α-Ta; LAK; single-crystal elastic constant C44 84.70 GPa; Poisson's ratio νH in the Hill approximation 0.353; vL (polycrystal) 4.191 km/s; shear sound speed (polycrystalline) 1.995 km/s; Debye temperature derived from elastic moduli 250.4 K; vs expt.: C44 = 82.5 GPa (at 25 °C, by ultrasonic pulse superposition, on a single crystal), Poisson's ratio = 0.3386 (298 K, quasi-isotropic), longitudinal speed of sound = 4240 m/s (293 K), transverse speed of sound = 2036 m/s, or 2.036 km/s (293 K), Debye temperature = 230 K (calorimetric, low temperature)
Cu; DFT (PBEsol); single-crystal elastic constant C44 91.70 GPa; Poisson's ratio νH in the Hill approximation 0.341; vL (polycrystal) 5.110 km/s; shear sound speed (polycrystalline) 2.512 km/s; Debye temperature derived from elastic moduli 373.6 K; vs expt.: C44 = 75.4 GPa (at room temperature, by averaging published measurements, on single crystals), Poisson's ratio = 0.33 (fcc, polycrystal), longitudinal speed of sound = 4660 m/s (sheet, grade M-1, acoustic wave velocities), transverse speed of sound = 2.27 km/s (298 K), Debye temperature = 315 K (3-layer polytype, calorimetric, Debye curve fitted where Cm = half of 3R)
LiAsSe2 in R-3m, no. 166; PET-OMat-S (machine-learned potential); single-crystal elastic constant C44 22.17 GPa; Poisson's ratio νH in the Hill approximation 0.239; vL (polycrystal) 4.080 km/s; shear sound speed (polycrystalline) 2.389 km/s; Debye temperature derived from elastic moduli 286.6 K
GeSnSSe in R3m, no. 160; SevenNet-l3i5 (machine-learned potential); single-crystal elastic constant C44 19.24 GPa; Poisson's ratio νH in the Hill approximation 0.314; vL (polycrystal) 3.189 km/s; shear sound speed (polycrystalline) 1.661 km/s; Debye temperature derived from elastic moduli 188.8 K
L12 Ni3Ge in Pm-3m, no. 221; DFT (PBEsol); single-crystal elastic constant C44 122.8 GPa; Poisson's ratio νH in the Hill approximation 0.304; vL (polycrystal) 6.119 km/s; shear sound speed (polycrystalline) 3.249 km/s; Debye temperature derived from elastic moduli 487.1 K; vs expt.: C44 = 103 GPa (single crystal)
Hf2GeSiO8 in I-4m2, no. 119, on the lattice of Hf2SnSiO8; PET-OMat-S (machine-learned potential); single-crystal elastic constant C44 79.81 GPa; Poisson's ratio νH in the Hill approximation 0.285; vL (polycrystal) 6.284 km/s; shear sound speed (polycrystalline) 3.445 km/s; Debye temperature derived from elastic moduli 497.3 K
NiAgCu2 in R-3m; PET-OMat-S (machine-learned potential); single-crystal elastic constant C44 39.29 GPa; Poisson's ratio νH in the Hill approximation 0.345; vL (polycrystal) 4.629 km/s; shear sound speed (polycrystalline) 2.252 km/s; Debye temperature derived from elastic moduli 319.4 K
Zn2NCl in P3m1, no. 156; PBE+D3(BJ) (remark: doubtful); single-crystal elastic constant C44 6.42 GPa; Poisson's ratio νH in the Hill approximation 0.345
In2PN in P-4m2; DFT (PBE); single-crystal elastic constant C44 44.29 GPa
Ti2ZrSi2 in I4/mmm; MACE-MPA-0 (machine-learned potential); single-crystal elastic constant C44 84.55 GPa; Poisson's ratio νH in the Hill approximation 0.356
Sn2HgSeTe2 in P-3m1, no. 164; PET-OMAD-S (machine-learned potential); single-crystal elastic constant C44 7.62 GPa
Mn in Fm-3m, no. 225; DFT (PBEsol); single-crystal elastic constant C44 195.8 GPa; Poisson's ratio νH in the Hill approximation 0.298; vL (polycrystal) 7.578 km/s; shear sound speed (polycrystalline) 4.066 km/s; Debye temperature derived from elastic moduli 620.4 K; vs expt.: Mn (A12, I-43m): longitudinal speed of sound = 5560 m/s, transverse speed of sound = 3.28 km/s; Mn (I-43m): Debye temperature = 410 K (low-temperature value); Mn (α, complex cubic, I-43m): Poisson's ratio = 0.24
BaMoS3 in P6_3/mmc, no. 194; PET-OMat-S (machine-learned potential); single-crystal elastic constant C44 8.71 GPa; Poisson's ratio νH in the Hill approximation 0.346; vL (polycrystal) 3.900 km/s; shear sound speed (polycrystalline) 1.895 km/s; Debye temperature derived from elastic moduli 221.8 K
ZrSiS in P4/nmm; optB88-vdW; single-crystal elastic constant C44 87.18 GPa; Poisson's ratio νH in the Hill approximation 0.222; vL (polycrystal) 7.131 km/s; shear sound speed (polycrystalline) 4.263 km/s; Debye temperature derived from elastic moduli 544.3 K
TiN; DFT-LDA; single-crystal elastic constant C44 174.5 GPa; Poisson's ratio νH in the Hill approximation 0.231; vL (polycrystal) 10.30 km/s; shear sound speed (polycrystalline) 6.090 km/s; Debye temperature derived from elastic moduli 961.8 K; vs expt.: C44 = 163 GPa (cubic), Poisson's ratio = 0.19 (polycrystal, 298 K), longitudinal speed of sound = 9.4 km/s (Brillouin scattering), transverse speed of sound = 5.72 km/s (Brillouin scattering), Debye temperature = 636 K (B1, calorimetric, computed per mole of metal atoms, not per mole of all atoms, low-temperature specific heat)
HfMo2N3 in P-6m2, no. 187; MACE-MPA-0 (machine-learned potential); single-crystal elastic constant C44 148.6 GPa; Poisson's ratio νH in the Hill approximation 0.298; vL (polycrystal) 7.047 km/s; shear sound speed (polycrystalline) 3.781 km/s; Debye temperature derived from elastic moduli 570.0 K